Computed values

Task: estimate the DFT (PBEsol) result for Pd<sub>5</sub>FeCo<sub>2</sub> (space group No. 139).
Answer: calculated electronic band gap 0.00 eV

Q: What does GLLB-SC give for TiTl<sub>2</sub>Br<sub>6</sub> (space group No. 12) (on the lattice of Tl2ZrBr6)?
A: The calculated electronic band gap is 2.74 eV.

Q: What does HISS+SOC give for ordered Sn<sub>0.25</sub>Ge<sub>0.125</sub>Si<sub>0.625</sub> (space group No. 156) (+0.8% biaxial strain in the (0001) plane) (remark: doubtful)?
A: The calculated electronic band gap is 0.34 eV.

Q: What does DFT (LDA) give for SrO<sub>2</sub> (strontium dioxide) (space group No. 15) (-2.25% biaxial strain in the (001) plane, other dimensions held)?
A: The calculated electronic band gap is 2.85 eV.

Task: estimate the DFT (LDA) result for RuTi<sub>2</sub>ZrN<sub>4</sub> (space group No. 160).
Answer: calculated electronic band gap 0.00 eV

Q: What does revTPSS give for NbZrN<sub>2</sub> (space group No. 123)?
A: The calculated electronic band gap is 0.00 eV.

Q: What does hybrid DFT (HSE06) give for Al2GeTe (space group I-42d) (+2.25% shear strain between [100] and [001])?
A: The calculated electronic band gap is 1.56 eV.

Task: estimate the MN15 result for ordered Cd<sub>0.5</sub>Zn<sub>0.5</sub>S<sub>0.875</sub>Se<sub>0.125</sub> (space group No. 156) (on the lattice of Mg4Zn4S7Se).
Answer: calculated electronic band gap 3.30 eV

Task: estimate the optB88-vdW result for CuCoWTi (space group No. 47) (+1% uniaxial strain along [001]).
Answer: calculated electronic band gap 0.00 eV

Task: estimate the DD-RSH-CAM result for Nb2O5 (space group Pmmn).
Answer: calculated electronic band gap 4.65 eV
Measurements on Nb2O5 (phase not stated) find a band gap of 3.48 eV.

Q: What does B1WC give for TiSn2S3Se3 (space group P3m1) (on the lattice of ZrSn2S3Se3)?
A: The calculated electronic band gap is 1.20 eV.

Task: estimate the hybrid DFT (HSE06) result for HfSi<sub>3</sub>O<sub>8</sub> (space group No. 12).
Answer: calculated electronic band gap 5.31 eV

Task: estimate the DFT (LDA) result for ordered Sc<sub>0.5</sub>Al<sub>0.5</sub>N (space group No. 141).
Answer: calculated electronic band gap 0.81 eV

Task: estimate the hybrid DFT (HSE06) result for AlGa<sub>2</sub>BP<sub>4</sub> (space group No. 156) (-1.5% biaxial strain in the (10-10) plane).
Answer: calculated electronic band gap 1.26 eV

Task: estimate the HSEsol result for Fr<sub>3</sub>AtI<sub>2</sub>Br<sub>3</sub>Cl<sub>3</sub> (space group No. 8).
Answer: calculated electronic band gap 2.92 eV

Task: estimate the hybrid DFT (HSE06) result for AgNa<sub>2</sub>AsO<sub>4</sub> (space group No. 82).
Answer: calculated electronic band gap 2.72 eV

Task: estimate the HISS result for Ruddlesden-Popper distrontium titanate (+4.5% shear strain between [100] and [001]).
Answer: calculated electronic band gap 4.24 eV
When unstrained Sr2TiO4 (I4/mmm) is measured, the band gap is 3.52 eV (powder, 295 K, diffuse reflectance).

Task: estimate the hybrid DFT (HSE06) result for GeHf<sub>2</sub>C<sub>3</sub> (space group No. 156).
Answer: calculated electronic band gap 1.27 eV

Task: estimate the GLLB-SC result for ordered BeZn<sub>2</sub>STe<sub>0.5</sub>Se<sub>1.5</sub> (space group No. 5).
Answer: calculated electronic band gap 2.87 eV

Q: What does hybrid DFT (HSE06) give for Al<sub>2</sub>MgBa<sub>2</sub>As<sub>4</sub> (space group No. 12)?
A: The calculated electronic band gap is 0.87 eV.

Q: What does hybrid DFT (HSE06) give for Al2PSb (space group R3m) (at 2 GPa)?
A: The calculated electronic band gap is 1.04 eV.

Q: What does hybrid DFT (HSE06) give for CrP (chromium(III) phosphide) (space group No. 109)?
A: The calculated electronic band gap is 0.00 eV.

Q: What does hybrid DFT (HSE06) give for CuAuIn2S4 (space group I-4)?
A: The calculated electronic band gap is 0.82 eV.

Q: What does hybrid DFT (HSE06) give for Hf3C2 (space group R-3m)?
A: The calculated electronic band gap is 0.00 eV.

Q: What does hybrid DFT (HSE06) give for Ag<sub>5</sub>Pt (space group No. 123)?
A: The calculated electronic band gap is 0.00 eV.

Q: What does DD-r2SCANH give for ordered In<sub>2</sub>Si<sub>1.5</sub>Ge<sub>0.5</sub>O<sub>7</sub> (space group No. 1)?
A: The calculated electronic band gap is 6.07 eV.

Q: What does hybrid DFT (HSE06) give for Ir<sub>2</sub>VNbO<sub>8</sub> (space group No. 71)?
A: The calculated electronic band gap is 0.00 eV.

Task: estimate the hybrid DFT (HSE06) result for chalcopyrite magnesium silicon diphosphide.
Answer: calculated electronic band gap 2.01 eV
As measured, it has a band gap of 2.03 eV (chalcopyrite).

Task: estimate the hybrid DFT (HSE06) result for Ru<sub>3</sub>Rh (space group No. 194).
Answer: calculated electronic band gap 0.00 eV

Q: What does HISS give for ordered Hf<sub>0.5</sub>Ti<sub>0.5</sub>Ni<sub>3</sub> (space group No. 65)?
A: The calculated electronic band gap is 0.00 eV.

Task: estimate the HISS+SOC result for fluorite-type strontium dichloride.
Answer: calculated electronic band gap 7.29 eV
Experimentally, it has a band gap of 7.5 eV.

Q: What does CAM-B3LYP give for Sb<sub>2</sub>O<sub>2</sub>Se (space group No. 139)?
A: The calculated electronic band gap is 3.10 eV.